Calculated properties

With r2SCAN meta-GGA, we obtain for the calcium chloride CaCl4 (space group P-1) (using the SrCl4 cell parameters) a calculated smallest valence-to-conduction band gap at the same k-point of 3.051 eV.
Calculations on CaScAu2Ga2 intermetallic (space group P-3m1) (external pressure of 4 GPa) with GGA-PBEsol yield a DOS near EF (about ±0.2 eV) of 0.388 states/eV per atom.
With HISS+SOC, we obtain for ordered Cd0.5Hg0.5S (space group Pmn21) (using the CdHgSe2 cell parameters) a calculated bandgap of 1.29 eV.
Calculations on Ge3C (space group Imm2) with GGA-PBEsol yield a lowest zone-centre optic mode frequency (negative when imaginary) of 24.85 cm-1.
Calculations on the barium scandium copper telluride BaScCuTe3 (space group Cmcm) with GGA-PBEsol (remark: without LO-TO splitting) yield a highest phonon wavenumber at q = 0 (without LO–TO splitting) of 215 cm-1.
With GGA-PBEsol, we obtain for RaMgPH (space group P3m1) (-0.5% biaxial strain parallel to (0001)) a static dielectric constant of 14.9.
Calculations on L10 VIr (space group P4/mmm) with HSE06 hybrid DFT (remark: without LO-TO splitting) yield a highest phonon wavenumber at q = 0 (without LO–TO splitting) of 258 cm-1.
With GGA-PBEsol, we obtain for BeHg3SeTe3 (space group R3m) a single-crystal elastic constant C44 of 14.92 GPa, a Hill-averaged Poisson ratio of 0.349, a speed of sound (longitudinal, polycrystalline) of 3.016 km/s, a polycrystalline transverse sound velocity of 1.454 km/s and a Debye temperature (elastic) of 156.8 K.
Calculations on ordered GaP0.4Sb0.6 (space group I-4m2) (using the Al5P2Sb3 cell parameters) with r2SCAN meta-GGA yield a calculated smallest valence-to-conduction band gap at the same k-point of 0.382 eV. As measured, GaP0.4Sb0.6 (alloy, zinc blende, F-43m) has a band gap of 1.04 eV (film, 300 K, spectroscopic ellipsometry).
Calculations on AsP (space group P-3m1) with optB88-vdW yield an atomic volume of 24.2 Å3/atom.
With MACE-MPA-0 (machine-learned potential), we obtain for Cu2CdSiS2Se2 (space group C2) an E_f of -0.45 eV atom⁻¹.
Calculations on the sodium indium tin fluoride NaInSnF6 (space group P312) with HSE06 hybrid DFT yield an atomic volume of 19.0 Å3/atom.
With HSE06 hybrid DFT, we obtain for NbRh3 intermetallic (space group Pm-3m) (ε_biax = +3% in the (110) plane, all other strains zero) (remark: without LO-TO splitting) a highest phonon wavenumber at q = 0 (without LO–TO splitting) of 225 cm-1.
Calculations on CoPtGeSi (space group Pmc21) with rMS-RPBEl yield a DOS near EF (about ±0.2 eV) of 0.194 states/eV per atom.
Calculations on Mg3Cu4Al intermetallic (space group P4/mmm) with optB86b-vdW yield a DOS near EF (about ±0.2 eV) of 0.273 states/eV per atom.
Calculations on ordered MgGe0.5Si0.5P2 (space group I-4) with PBEsol+U yield a hole effective mass mh* harmonically averaged over directions of 0.335 m_0.